Simulation summary

EAM (force field) run on Co3Cu3Al2 (R-3m) finished: average volume per atom = 12.5 Å^3/atom
DFT (PBE) run on MnP-type nickel monosilicide (001) surface (Pnma), slab thickness = 13.7 Å finished: N(E) within ~0.2 eV of E_F = 0.377 states/eV per atom
DFT (PBEsol) run on cubic nickel (Fm-3m) finished: spin polarization near the Fermi level = -66.47 %, G_Hill = 110.4 GPa, VRH-averaged elastic modulus E = 285.4 GPa, C11 = 322.6 GPa, C12 = 183.9 GPa, C44 = 150.6 GPa [lab value: shear modulus = 76 GPa (electroformed), Young's modulus = 210 GPa (approximate), C11 = 250 GPa (rounded values), C12 = 154.9 GPa (fcc, 298 K), C44 = 122 GPa (single crystal, 298 K, zero magnetic field)]
DFT (PBE) run on monoclinic Ni3Al4 (001) surface (C2/m), slab thickness = 4.6 Å finished: surface formation energy = 1.28 J m⁻²
PET-MAD-S 1.6 (machine-learned potential) run on monoclinic SnSi2CGe2 (Cm) finished: average volume per atom = 18.7 Å^3/atom
DFT-LDA run on rhombohedral Fe3Co2 (0001) surface (R-3m), slab thickness = 12.3 Å finished: WF = 4.26 eV
r²SCAN+rVV10 run on orthorhombic titanium(III) oxybromide (Pmmn), sheet, layer number N = 1 finished: mean NN distance = 2.197 Å, separation of the outermost nuclei along the surface normal = 5.184 Å, lattice parameter a = 3.365 Å, cell length b = 4.012 Å
DFT (PBEsol) run on rhombohedral MgSnSb2 (R3m), Cu substituting for Mg, doped with 14.3% copper finished: N(E) within ~0.4 eV of E_F = 0.274 states/eV per atom
PET-OMAD-S+D3(BJ) (machine-learned potential) run on triclinic Se2S7 (P1) finished: bulk modulus B_0 = 25 GPa
DFT (PBEsol) run on monoclinic Cd2As3I (001) surface (C2/c), slab thickness = 11.7 Å finished: mean NN distance = 2.602 Å, film thickness measured between the outermost atomic centers = 10.89 Å, smallest interatomic separation = 2.397 Å
DFT (PBEsol) run on orthorhombic MoGeSi (010) surface (Fdd2), slab thickness = 4.4 Å finished: N(E) within ~0.2 eV of E_F = 0.845 states/eV per atom
DFT (PBE) run on Si3GeC4, sheet finished: mean NN distance = 1.801 Å, separation of the outermost nuclei along the surface normal = 0.000 Å, lattice parameter a = 6.281 Å, average distance d_avg from Si to the 3 nearest atoms = 1.796 Å, average distance d_avg from Ge to the 3 nearest atoms = 1.867 Å
PBE+D3(BJ) run on monoclinic SbAsO4 (P2_1/m) (remark: doubtful) finished: average distance d_avg from As to the 4 nearest atoms = 1.722 Å
DFT-LDA run on trigonal NiCuAl3 (11-20) surface (P3m1), slab thickness = 4.1 Å finished: N(E) within ~0.2 eV of E_F = 0.477 states/eV per atom
PBE+D3(BJ) run on HfSnS2Se2 (P2/m), sheet, 1 layer finished: cleaving energy = 0.36 J m⁻²
PBE+D4 run on rhombohedral magnesium aluminum oxide (R3m), N substituting for O (site 2 of 4), 1/16 substitution (remark: doubtful: it includes the strain energy of another functional's geometry) finished: energy of substitution = 5.84 eV
DFT (PBEsol) run on TiNiGe (Pnma) finished: lattice parameter a = 6.177 Å, cell length b = 3.709 Å, cell parameter along the c axis = 7.074 Å [lab value: a = 6.244, b = 3.747, c = 7.147 Å (powder, experimental cell quoted from ICSD 53862, on the paper's own axes)]
PET-OMAD-S (machine-learned potential) run on orthorhombic TiGeSi (110) surface (Fdd2), slab thickness = 8.5 Å finished: surface formation energy = 1.72 J m⁻²
vdW-DF-cx run on tetragonal Co2PdNi2 (I4mm) finished: total magnetic moment per atom = 0.98 μB/atom
DFT (PBE) run on 4H-carborundum (10-10) surface (P6_3mc), 8.0-Å-thick slab passivated with hydrogen finished: IP = 5.02 eV
DFT (PBE) run on CsCl-type LaHg, Sc substituting for La, 1/16 substitution finished: lattice parameter a = 3.894 Å, ⟨d⟩ from the doped site to its 8 NNs = 3.207 Å, ΔV_atom/V_atom = -1.528 %
WC run on FeCo2, (001) film, ~8 Å thick ({0001} of the parent hexagonal lattice), outermost Fe replaced by Ru finished: total magnetic moment per atom = 1.45 μB/atom
DFT (PBE) run on rhombohedral RuIr (R-3m) finished: lattice parameter a = 2.713 Å, cell parameter along the c axis = 13.32 Å, mass density = 17.22 g cm⁻³, mean NN distance = 2.713 Å, smallest interatomic separation = 2.713 Å
PBE+D3(BJ) run on monoclinic Ga6SeS5 (Cm), sheet, 2L finished: mean NN distance = 2.370 Å, separation of the outermost nuclei along the surface normal = 12.58 Å, mean layer spacing = 7.772 Å
DFT (PBEsol) run on HfTi2NbN4 (C2/m) (remark: without LO-TO splitting) finished: highest Γ-point phonon frequency = 589 cm-1
r²SCAN+rVV10 run on SnGeBi4Te8 (P-1) finished: lattice parameter a = 4.372 Å, cell length b = 7.582 Å, cell parameter along the c axis = 14.31 Å
DFT (PBE) run on W (Im-3m), (111) surface, 21.1 Å film finished: mean NN distance = 2.682 Å, film thickness measured between the outermost atomic centers = 19.66 Å, smallest interatomic separation = 2.497 Å
rev-vdW-DF2 run on rhombohedral bismuth(III) telluride (R-3m), sheet, layer number N = 1 finished: electron affinity = 4.57 eV [lab value: Bi2Te3 (R-3m): electron affinity = 5.2 eV]
r2SCAN meta-GGA run on rhombohedral PdPtF6 (11-20) surface (R-3), slab thickness = 5.3 Å finished: WF = 8.06 eV
DFT (PBEsol) run on orthorhombic AuIn4 (001) surface (Ccce), slab thickness = 12.8 Å finished: mean NN distance = 2.791 Å, film thickness measured between the outermost atomic centers = 11.48 Å, smallest interatomic separation = 2.739 Å
AM05 run on monoclinic HfSn2S2Se4 (Cm) (remark: doubtful: it includes the strain energy of another functional's geometry) finished: formation energy per atom = -0.71 eV/atom
DFT-LDA run on tungstenite (tungsten disulphide) (P6_3/mmc), sheet, 2L finished: calculated E_g = 1.33 eV [lab value: WS2 (2H monolayer, P63/mmc): optical gap = 1.95 eV (monolayer, film, 280 K, photoluminescence)]